DFT results

diamond cubic Si in Fd-3m by PW91 -> calculated band gap 0.63 eV; vs experiment: band gap = 1.1 eV (diamond cubic)